DFT results

QSGW run on NaSb (P21/c), r2SCAN+rVV10 optimized structure finished: calculated E_gap = 1.3 eV; vs experiment: band gap = 0.82 eV
DFT (r2SCAN) run on karrooite (magnesium dititanate) finished: formation enthalpy = -3.3 eV atom⁻¹; vs experiment: formation enthalpy = -2508 kJ/mol, or -3.249 eV/atom (powder, 298 K, quoted from thermochemical tables)
hybrid DFT (HSE06) run on B19 TiPd (remark: in its own antiferromagnetic order) finished: magnetic moment = 0.0 μB/atom
PBE0 run on Eu2ZnGe2OS6 (P-421m) finished: formation enthalpy = -1.4 eV atom⁻¹
BEEF-vdW run on rock-salt AgBr (Fm-3m) finished: calculated E_gap = 0.9 eV; vs experiment: band gap = 2.7 eV (indirect)
DFT (LDA) run on rutile TiO2 (P42/mnm) (remark: of the electrons alone, at long wavelengths) finished: index of refraction = 2.82, n_max − n_min = 0.238; vs experiment: refractive index = 2.58 (rutile, single crystal, at 633 nm), size of the birefringence = 0.287 (rutile, mean value)
BLYP run on monazite europium phosphate finished: lattice parameter a = 6.526 Å, b-axis length = 7.074 Å, unit cell dimension c = 8.230 Å, beta = 125.92 deg; vs experiment: b = 6.862 Å (diffraction, on the paper's own axes)
LAK run on antimony pentoxide (C2/c) finished: lattice parameter a = 12.803 Å, b-axis length = 4.837 Å, unit cell dimension c = 5.489 Å, beta = 103.61 deg; vs experiment: a = 12.65, b = 4.78, c = 5.42 Å (powder, X-ray diffraction, on the paper's own axes)
DFT-PBEsol run on BiSbTeSe2 (R3m) finished: cell volume per atom = 29 Å³ per atom
DFT-PBEsol run on Cs2CdGe3Se8 (P212121) finished: formation enthalpy = -0.6 eV atom⁻¹
r²SCAN+D4 run on monoclinic potassium lutetium tungstate (remark: the highest polar mode's) finished: frequency of the q = 0 transverse optical mode = 930 cm⁻¹
rev-vdW-DF2 run on K3GdF6 (P21/c) finished: lattice parameter a = 6.347 Å, b-axis length = 6.624 Å, unit cell dimension c = 10.928 Å, beta = 124.19 deg; vs experiment: a = 6.376, b = 6.592 Å (single crystal, single-crystal X-ray diffraction, on the paper's own axes)
revTPSS run on sodium sulfite (P-3) finished: lattice parameter a = 5.503 Å, unit cell dimension c = 6.159 Å; vs experiment: a = 5.45, c = 6.14 Å (G3_2)
LAK run on cubic cadmium fluoride finished: frequency of the q = 0 transverse optical mode = 230 cm⁻¹; vs experiment: zone-centre TO phonon = 200 cm⁻¹ (fluorite, far-IR reflectance)
LAK run on alpha-manganese(II,III) oxide (remark: without LO-TO splitting) finished: highest Γ-point phonon frequency = 634 cm⁻¹; vs experiment: highest zone-centre phonon = 660 cm⁻¹ (tetragonal spinel, single crystal, 300 K, Raman scattering)
HSE06 with spin-orbit coupling run on Sr2ZnSn2OS6 (P-421m), single point on the r2SCAN geometry finished: calculated Eg (direct) = 3.12 eV; vs experiment: band gap = 3.52 eV (tetragonal)